Simulation summary

We ran DFT (PBEsol) on tetragonal IrRhAl<sub>2</sub> (P4/mmm) and found that its elastic Debye temperature is 431.9 K.

When tetragonal PdO (P4<sub>2</sub>/mmc) (at 10 GPa) is calculated with DFT (PBE) (remark: without LO-TO splitting), the highest zone-center phonon is 602 cm-1. Experimentally, PdO (P42/mmc) at ambient pressure has a highest zone-centre phonon of 651 cm⁻¹ (B1g, highest of Raman-active modes only, Raman scattering).

When rock-salt ZrN (Fm-3m) (at 5 GPa) is calculated with DFT (PBEsol), the electron-phonon coupling constant λ is 0.666 and the electrons' mean free path at 300 K is 6.517 nm. When ZrN (Fm-3m) at ambient pressure is measured, the electron–phonon coupling constant is 0.67.

We ran DFT (PBE) on reidite (ZrSiO4) (I41/a) and found that its calculated smallest direct gap is 4.277 eV.

We ran DFT (PBEsol) on trigonal ScYAlN<sub>3</sub> (P3m1) (remark: without LO-TO splitting) and found that its highest zone-center phonon is 659 cm-1.

We ran PET-OMAD-S (machine-learned potential) on Hg4SeS3 (P-43m) and found that its shear modulus (Hill average) is 13.83 GPa, its Young's modulus (Hill average) is 38.31 GPa, its highest zone-centre vibration of the computed cell is 258.6 cm⁻¹, its energy of mixing from HgS and HgSe in the F-43m structure is 3.534 meV/atom, its Poisson's ratio (Hill average) is 0.385 and its longitudinal speed of sound in a polycrystal is 3.087 km/s.

When rhombohedral AgAl<sub>3</sub> (R-3m) is calculated with PET-OMAD-S (machine-learned potential), the elastic constant C44 is 41.37 GPa, the Poisson's ratio (Hill average) is 0.321, the longitudinal speed of sound in a polycrystal is 5.301 km/s, the transverse speed of sound in a polycrystal is 2.722 km/s and the elastic Debye temperature is 358.9 K.

We ran PET-MAD-S 1.6 (machine-learned potential) on hexagonal Zr<sub>2</sub>TiN (P6<sub>3</sub>/mmc) (remark: without LO-TO splitting) and found that its highest zone-center phonon is 452 cm-1.

We ran r2SCAN meta-GGA on cubic WNb (Pm-3m) and found that its volume is 16.8 Å³/atom.

When Pd (Fm-3m) (at 5 GPa) is calculated with r2SCAN meta-GGA, the volume is 14.6 Å³/atom. As measured, Pd (Fm-3m) at ambient pressure has a volume of 14.71 Å³/atom (diffraction).

When rocksalt LaSb (Fm-3m) (-1% (001) biaxial strain) is calculated with DFT (PBEsol), the volume is 33.0 Å³/atom. When unstrained LaSb (Fm-3m) is measured, the volume is 34.17 Å³/atom (diffraction).

When SrAlSiH (P3m1) is calculated with PET-OMAD-S (machine-learned potential), the shear modulus (Hill average) is 40.44 GPa, the Young's modulus (Hill average) is 96.40 GPa, the elastic constant C11 is 137.6 GPa, the elastic constant C12 is 41.11 GPa, the elastic constant C13 is 24.46 GPa and the elastic constant C33 is 59.20 GPa.

When Sr4S3O (Pm-3m) is calculated with DFT-LDA, the volume is 24.0 Å³/atom.

When half-Heusler ScNiSb (F-43m) (at 7.5 GPa) is calculated with LDA (VWN), the electron effective mass is 0.79 m_e.

We ran PET-OMat-S (machine-learned potential) on MoTa₂CN₂ (Amm2, No. 38) (remark: without LO-TO splitting) and found that its highest zone-center phonon is 735 cm-1.

We ran r2SCAN meta-GGA on hexagonal Ag<sub>3</sub>Rh (P-6m2) (remark: doubtful) and found that its magnetic moment is 0.11 μB/atom.

We ran DFT (PBE) on tetragonal TiMoSi (I4<sub>1</sub>md) (remark: doubtful) and found that its density of states within about 0.2 eV of the Fermi level is 0.664 states/eV per atom.

When orthorhombic CdSe (Cmc2<sub>1</sub>) is calculated with PET-OMAD-S (machine-learned potential), the elastic constant C44 is 12.45 GPa, the Poisson's ratio (Hill average) is 0.373, the longitudinal speed of sound in a polycrystal is 3.527 km/s, the transverse speed of sound in a polycrystal is 1.585 km/s and the elastic Debye temperature is 175.0 K. In experiments on CdSe (P63mc), the Poisson's ratio is 0.38 (polycrystal, 295 K, from pulse-echo speeds of sound), the longitudinal speed of sound is 3.86 km/s (300 K), the transverse speed of sound is 1.54 km/s (single crystal, 300 K, piezoelectrically active shear mode) and the Debye temperature is 181 K.

We ran r2SCAN meta-GGA on rocksalt HfC (Fm-3m) (at 4 GPa) and found that its electron-phonon coupling constant λ is 0.181 and its electrons' mean free path at 300 K is 26.56 nm.

When zincblende BeSe (F-43m) (at 5 GPa) is calculated with DFT (PBEsol), the shear modulus (Hill average) is 57.44 GPa, the Young's modulus (Hill average) is 144.4 GPa, the elastic constant C11 is 152.2 GPa, the elastic constant C12 is 72.34 GPa and the elastic constant C44 is 73.29 GPa.

When trigonal GaAl<sub>2</sub>N<sub>3</sub> (P3m1) (-3% (0001) biaxial strain) is calculated with GW (G₀W₀@PBE), the calculated band gap is 4.00 eV. In experiments on GaAl2N3 (alloy, P63mc), the band gap is 4.87 eV (film, optical transmittance and reflectance).

When NaCl-type CaS (-2% [001] uniaxial strain) is calculated with DFT (PBEsol), the hole mass (harmonic mean over directions) is 0.468 m_e, the shear modulus (Hill average) is 43.37 GPa, the Young's modulus (Hill average) is 106.5 GPa, the energy relative to the unstrained cell is 4.052 meV/atom and the uniaxial stress, positive in tension is -3.003 GPa.

When B1 CsF is calculated with HSE06@PBE, the calculated band gap is 7.39 eV. Experimentally, CsF (Fm-3m) has a band gap of 9.9 eV.

When BN (F-43m) (+3% biaxial strain in the (001) plane) is calculated with GW (G₀W₀@PBE), the calculated smallest direct gap is 10.32 eV. As measured, BN (hexagonal (layered), P63/mmc) has a smallest direct gap of 6.42 eV (film, 300 K, photocurrent excitation spectroscopy).